compound & symmetry & case & measured & theory & remark & maximum zone-center phonon frequency (no LO-TO splitting) [1/cm] \\
\hline
trigonal HfTe$_2$ & P$\bar{3}$m1, no. 164 & -3% [1$\bar{1}$00] uniaxial strain & - & PBE+D3(BJ) & without LO-TO splitting & 188 \\
ZrTiSe$_4$ & - & 2D sheet, both in-plane lattice constants changed by +1.6% & - & PET-OMat-S (machine-learned potential) & without LO-TO splitting & 264 \\
orthorhombic YSc$_2$N$_3$ & Immm, no. 71 & +0.5% [100] uniaxial strain & - & r2SCAN & without LO-TO splitting & 552 \\
B2 RuAl & Pm-3m & -1.2% biaxial strain in the (001) plane & - & PBE & without LO-TO splitting & 322 \\
cubic NbN & Fm$\bar{3}$m, no. 225 & - & - & rVV10 & without LO-TO splitting & 362 \\
PbSi5 & P3m1 & - & - & LDA & without LO-TO splitting & 488 \\
PbGeO4 & Cmmm & - & - & SevenNet-0 (machine-learned potential) & without LO-TO splitting & 668 \\
rock-salt AlN & - & +2% [111] uniaxial strain & AlN (F-43m): highest zone-centre phonon = 646 cm⁻¹ (film, infrared spectroscopic ellipsometry) & SevenNet-l3i5 (machine-learned potential) & without LO-TO splitting & 364 \\
monoclinic TaV$_2$N$_3$ & Cm, no. 8 & - & - & MACE-MPA-0 (machine-learned potential) & without LO-TO splitting & 450 \\
trigonal TiSnS$_3$Se & P3m1, no. 156 & (0001) in-plane biaxial strain of +2.4% & - & PBE+D3(BJ) & without LO-TO splitting & 347 \\
PtSe$_2$ & - & 2D sheet & - & PBE & without LO-TO splitting & 223 \\
cubic Si$_3$C$_5$ & P$\bar{4}$3m, no. 215 & -2.25% biaxial (001) strain at constant perpendicular cell length & - & PBE & without LO-TO splitting & 928 \\
rhombohedral Sn$_3$S$_2$Se$_4$ & R3, no. 146 & external pressure of 1 GPa & - & PBE+D3(BJ) & without LO-TO splitting & 296 \\
orthorhombic Pb$_3$ZrTi$_2$O$_9$ & Cmm2, no. 35 & external pressure of 7.5 GPa & - & PBE & without LO-TO splitting & 784 \\
MoS$_2$ & - & 2D sheet, both in-plane lattice constants changed by +2.4% & - & PBE & without LO-TO splitting & 447 \\
ZrS$_2$ & - & 2D sheet, ε$_{yy}$ = +4.8%, other strain components zero, y in-plane and ⊥ shortest lattice vector & - & GFN1-xTB (tight binding) & without LO-TO splitting & 267 \\
Cs2LiSbI6 & Fm-3m & - & - & WC & without LO-TO splitting & 234 \\
trigonal CdHgSSe & P3m1, no. 156 & - & - & RPBE+U & without LO-TO splitting & 226 \\
cubic Ni$_3$N$_4$ & Fd$\bar{3}$m, no. 227 & - & - & PET-OMAD-S (machine-learned potential) & without LO-TO splitting & 700 \\
rhombohedral MnFe$_3$ & R$\bar{3}$m, no. 166 & - & - & PET-OMat-S (machine-learned potential) & without LO-TO splitting & 323 \\
trigonal GaAlP$_2$ & P3m1, no. 156 & +3% axial strain along [0001] at fixed cross-section & - & LDA & without LO-TO splitting & 428 \\
GaTe & - & 2D sheet, both in-plane lattice constants changed by +1.2% & - & PBEsol & without LO-TO splitting & 280 \\
orthorhombic NbW$_3$ & Ama2, no. 40 & - & - & PET-MAD-S 1.6 (machine-learned potential) & without LO-TO splitting & 278 \\
monoclinic NbSnO$_4$ & P2/c, no. 13 & - & - & MACE-MPA-0 (machine-learned potential) & without LO-TO splitting & 655 \\
trigonal Zn$_6$SeS$_2$Te$_3$ & P31m, no. 157 & (0001) in-plane biaxial strain of -0.8% & - & PET-OMat-S (machine-learned potential) & without LO-TO splitting & 283 \\
In2B4N3P3 & Amm2 & - & - & PET-OMAD-S+D3(BJ) (machine-learned potential) & without LO-TO splitting & 1382 \\
hexagonal Na$_3$As & P6$_3$/mmc, no. 194 & - & - & MACE-MPA-0 (machine-learned potential) & without LO-TO splitting & 206 \\
orthorhombic InGaAsSb & Pmm2, no. 25 & using the InAlAsSb cell parameters & - & PET-OMat-S (machine-learned potential) & without LO-TO splitting & 211 \\
trigonal Hg$_6$SeS$_2$Te$_3$ & P31m, no. 157 & - & - & PBE+D3(BJ) & without LO-TO splitting & 247 \\
orthorhombic SnHfO$_4$ & Cmmm, no. 65 & - & - & rev-vdW-DF2 & without LO-TO splitting & 730 \\
rock-salt AlSb & Fm-3m & - & AlSb (F-43m): highest zone-centre phonon = 319 cm⁻¹ (infrared reststrahlen reflectivity) & r2SCAN & without LO-TO splitting & 162 \\
rhombohedral B$_2$NP & R3m, no. 160 & (0001) in-plane biaxial strain of -2% & - & PBE & without LO-TO splitting & 968 \\